formula & space group & system & experiment & theory & remark & result \\
\hline
Si$_3$C$_5$ & P$\bar{4}$3m & under biaxial strain of -2.25% in the (001) plane & - & SevenNet-l3i5 (machine-learned potential) & without LO-TO splitting & maximum zone-center phonon frequency (no LO-TO splitting) 867 cm⁻¹ \\
YIn$_4$N$_5$ & C2/m & - & - & r2SCAN+D3(BJ) & - & average volume per atom 12.9 A^3/atom \\
BiMn$_2$VO$_7$ & Cm & under biaxial strain of +2% in the (001) plane & - & DFT-PBE & - & magnetic moment 0.73 μ_B/atom \\
HfSnSe$_4$ & P4/mmm & at a pressure of 1 GPa & - & DFT-PBE & - & near-Fermi-level density of states (DOS, window half-width ≈ 0.2 eV) 0.585 states/eV per atom \\
C14 Laves phase NbFe$_2$ & - & - & - & TPSS & - & near-Fermi-level density of states (DOS, window half-width ≈ 0.4 eV) 1.292 states/eV per atom; spin polarization near the Fermi level -4.05 %; maximum site-projected spin moment 1.510 μB \\
CoCu$_2$Al & R$\bar{3}$m & - & - & EAM (force field) & - & average volume per atom 12.8 A^3/atom \\
Fe$_2$Se$_3$O$_9$ & P6$_3$/m & - & - & DFT-r2SCAN & not the ground state & maximum site-projected spin moment 4.116 μB \\
tetragonal PbTiO$_3$ & P4mm & - & C33 60 GPa (single crystal, Brillouin scattering), C44 65.1 GPa (Brillouin scattering), Poisson's ratio 0.2 (perovskite, ceramic, approximate), Debye temperature 337 K (polycrystal, calorimetric, specific heat) & DFT-PBE & - & second-order elastic constant C$_{33}$ 45.29 GPa; second-order elastic constant C$_{44}$ 34.12 GPa; VRH Poisson's ratio 0.251; longitudinal wave velocity of the polycrystalline aggregate 4.010 km/s; aggregate shear-wave velocity V$_S$ 2.313 km/s; Debye temperature Θ$_D$ from the average sound velocity 316.9 K \\
LaNiSi & I4$_1$md & - & a = 4.178, c = 14.066 Å (powder XRD) & DFT-PBE & - & a 4.189 Å; unit-cell edge length c 14.02 Å; ρ 6.091 g/cm^3; mean nearest-neighbour (NN) spacing 2.607 Å \\
cubic HfO$_2$ & Fm$\bar{3}$m & - & HfO2 (phase not stated): smallest direct gap 5.9 eV & DFT-HSE06 & - & calculated smallest direct gap 5.392 eV \\
Cs$_2$ZrF$_4$Br$_2$ & P4/mmm & - & - & vdW-DF-C09 & doubtful: it includes the strain energy of another functional's geometry & formation energy per atom -2.78 eV/atom \\
Ba$_2$Cu$_2$PSb & P$\bar{6}$m2 & - & - & DFT-PBE & - & calculated energy gap 0.00 eV \\
PbSiP$_2$ & R3m & under biaxial strain of +1.6% in the (0001) plane & - & DFT-HSE06 & - & calculated smallest direct gap 1.459 eV \\
BaFe$_2$TiO$_6$ & R3 & +2% [0001] uniaxial strain & - & SCAN & - & directionally averaged hole effective mass (harmonic mean) 1.676 mₑ; maximum site-projected spin moment 3.960 μB \\
Sb4NI & P3m1 & - & - & DFT (LDA) & - & formation energy per atom 0.21 eV/atom \\
Ag$_3$Cu$_3$Sn$_2$ & Pm & - & - & PET-OMAD-S (machine-learned potential) & - & average volume per atom 16.0 A^3/atom \\
Ni2GeSi & Pmn21 & - & - & DFT-r2SCAN & doubtful: it includes the strain energy of another functional's geometry & formation energy per atom -0.36 eV/atom \\
MgZrOs$_2$C$_4$ & P4mm & under biaxial strain of +1% in the (110) plane & - & DFT-PBE & - & near-Fermi-level density of states (DOS, window half-width ≈ 0.2 eV) 0.521 states/eV per atom; E$_{strain}$ 2.069 meV atom⁻¹; mean in-plane stress σ$_∥$ (positive = tensile) 2.741 GPa \\
TaSbS5 & I4mm & - & - & SCAN & - & near-Fermi-level density of states (DOS, window half-width ≈ 0.2 eV) 0.415 states/eV per atom \\
Nb4AlTe8 & F-43m & -1.5% biaxial strain in the (111) plane & - & DFT-r2SCAN & - & near-Fermi-level density of states (DOS, window half-width ≈ 0.4 eV) 0.425 states/eV per atom \\
diamond-cubic Ge & Fd-3m & - & volume 22.63 Å³/atom (298 K, diffraction) & DFT-PBE & - & average volume per atom 23.9 A^3/atom \\
Co2HfPt2 & I4/mmm & - & - & DFT-PBE & doubtful: it includes the strain energy of another functional's geometry & formation energy per atom -0.33 eV/atom \\
SrPbPBr & - & two-dimensional (2D) nanosheet & - & PET-OMat-S (machine-learned potential) & without LO-TO splitting & maximum zone-center phonon frequency (no LO-TO splitting) 268 cm⁻¹ \\
ZnCu$_2$SnO$_4$ & P4mm & at a pressure of 1.5 GPa & - & rev-vdW-DF2 & - & calculated energy gap 0.00 eV \\
Pd$_3$Pb$_2$Se$_2$ & R$\bar{3}$m & - & - & DFT-PBEsol & - & near-Fermi-level density of states (DOS, window half-width ≈ 0.2 eV) 0.442 states/eV per atom \\
ordered Zr$_{0.5}$Ti$_{0.5}$Ge & Pmmn & - & - & DFT-PBE & doubtful: it includes the strain energy of another functional's geometry & formation energy per atom -0.53 eV/atom \\
WAs$_2$O$_7$ & P2$_1$/c & - & - & DFT-PBEsol & - & calculated energy gap 2.64 eV \\
GeCuPF & P4/mmm & in the unit cell of SnCuPF & - & DFT-r2SCAN & - & Debye temperature Θ$_D$ from the average sound velocity 329.3 K \\
ordered Hg$_{0.5}$Mg$_{0.5}$Se & P3m1 & - & - & HSEsol & - & calculated smallest direct gap 1.055 eV \\
8H-ZnS & P6$_3$mc & under biaxial strain of -1.5% in the (0001) plane & unstrained ZnS (8H, P63mc): band gap 3.83 eV & HSE06@PBE & - & calculated energy gap 3.44 eV \\
Ni2CN & P4/mmm & - & - & DFT-PBE & without LO-TO splitting & maximum zone-center phonon frequency (no LO-TO splitting) 228 cm⁻¹ \\
beta-Si$_3$N$_4$ & - & starting from the P63 structure & - & PBE+D3(BJ) & - & E − E(P63/m) 0.00 meV atom⁻¹ \\